First-principles data

| compound | space group | method | remark | bulk modulus [GPa] | measured |
|---|---|---|---|---|---|
| rutile GeO2 | P42/mnm | MS2, Reuss's bound, as under hydrostatic pressure | - | 229 | bulk modulus = 257.6 GPa (rutile, ultrasonics) |
| dipotassium magnesium dicarbonate (K2Mg(CO3)2) | R-3m, no. 166 | vdW-DF2, Reuss's bound, as under hydrostatic pressure | - | 53 | bulk modulus = 57 GPa (single crystal, synchrotron single-crystal XRD in a diamond-anvil cell) |
| hcp titanium | - | OFR2 | - | 121 | bulk modulus = 105 GPa (polycrystal, 298 K) |
| intermetallic CeSn3 | Pm-3m, no. 221 | rev-vdW-DF2 | - | 61 | bulk modulus = 54.3 GPa (Cu3Au type) |
| C14 TiCr2 | - | r²SCAN | - | 212 | bulk modulus = 159 GPa (C14) |
| zinc-blende aluminum monophosphide | - | PET-OMat, Reuss's bound at 300 K, on a structure that the potential relaxed and DFT didn't | - | 81 | bulk modulus = 95 GPa |
| AlB2-type TaB2 | P6/mmm | vdW-DF3-opt2 | - | 311 | bulk modulus = 336.3 GPa (AlB2-type hexagonal, powder, equation of state from high-pressure X-ray diffraction) |
| AlB2-type titanium diboride | - | r2SCAN+D4 | - | 266 | bulk modulus = 251 GPa (298 K, adiabatic) |
| orthorhombic yttrium monoaluminate | - | RPBE | - | 178 | bulk modulus = 192 GPa (GdFeO3-type perovskite, isothermal, from high-pressure compression) |
| Ba2YCu4O8 | Cmmm | rVV10, Reuss's bound, as under hydrostatic pressure | - | 105 | bulk modulus = 118 GPa (powder, neutron diffraction) |
| LB4 (Li2B4O7) | I4_1cd, no. 110 | r2SCAN+D3, Reuss's bound, as under hydrostatic pressure | - | 41 | - |
| V2GeC | P6_3/mmc, no. 194 | PBE+D3 | - | 200 | bulk modulus = 165 GPa (MAX phase) |
| rock-salt europium sulphide | Fm-3m, no. 225 | HSEsol | - | 55 | bulk modulus = 61 GPa (298 K) |
| distorted-rutile niobium(IV) oxide | I4_1/a, no. 88 | revPBE+D3 | - | 220 | bulk modulus = 236 GPa (distorted rutile (alpha), single crystal, ultrasonic measurements) |
| wurtzite gallium mononitride | - | PBE0 | - | 200 | bulk modulus = 188 GPa (hexagonal) |
| diiron arsenide (Fe2As) | P4/nmm, no. 129 | r2SCAN+D4 | - | 110 | bulk modulus = 168.6 GPa (high-pressure synchrotron X-ray diffraction) |
| orthorhombic yttrium barium cuprate | - | r²SCAN | - | 126 | bulk modulus = 72.5 GPa (200 K, bulk YBCO with microcracks) |
| RbTi2(PO4)3 | R-3c | PET-OMat, Reuss's bound at 300 K, on a structure that the potential relaxed and DFT didn't | - | 112 | bulk modulus = 104 GPa (R-3c, single crystal, high-pressure single-crystal XRD) |
| potassium lead chloride (KPb2Cl5) | P2_1/c, no. 14 | r2SCAN+rVV10 | it relaxed far from the starting structure | 29 | - |
| wolframite-type magnesium wolframate | P2/c, no. 13 | revPBE | - | 121 | bulk modulus = 160 GPa (wolframite, powder, high-pressure x-ray diffraction) |
| β-FeB | Pnma | vdW-DF2 | - | 247 | bulk modulus = 248 GPa (powder, X-ray diffraction in a diamond anvil cell to 24 GPa) |
| Mg2Pb | Fm-3m | r2SCAN+D4 | - | 43 | bulk modulus = 38.6 GPa |
| smithsonite (zinc(II) carbonate) | - | HSE06, Reuss's bound, as under hydrostatic pressure | - | 122 | bulk modulus = 124 GPa (compression equation of state) |
| monoclinic sodium nickel dioxide | - | revPBE | - | 95 | bulk modulus = 119.6 GPa (monoclinic Jahn-Teller distorted layered, 290 K, high-pressure neutron powder diffraction) |
| half-Heusler HfCoSb | F-43m, no. 216 | LDA | - | 166 | - |
| yttrium hexaboride (YB6) | Pm-3m, no. 221 | PET-OMat, Reuss's bound at 300 K, on a structure that the potential relaxed and DFT didn't | - | 157 | bulk modulus = 165.9 GPa (cubic CaB6-type, 300 K, synchrotron X-ray diffraction in diamond anvil cell) |
| Re2P | Pnma | vdW-DF-cx | - | 319 | bulk modulus = 304 GPa (powder) |
| zinc-blende GaSb | F-43m | PET-OMat, Reuss's bound at 300 K, on a structure that the potential relaxed and DFT didn't | - | 41 | bulk modulus = 56.2 GPa (300 K, from elastic constants) |
| hcp yttrium | - | B3LYP | - | 40 | bulk modulus = 41 GPa (293 K, adiabatic) |
| orthorhombic bismuth sulphide | - | r2SCAN+D3 | - | 35 | bulk modulus = 36.6 GPa |
| orthorhombic LaGaO3 | Pnma | vdW-DF-cx | - | 171 | bulk modulus = 172 GPa (isothermal equation of state from diffraction to 2.2 GPa) |
| chalcopyrite zinc germanium diarsenide | I-42d, no. 122 | rVV10 | - | 57 | - |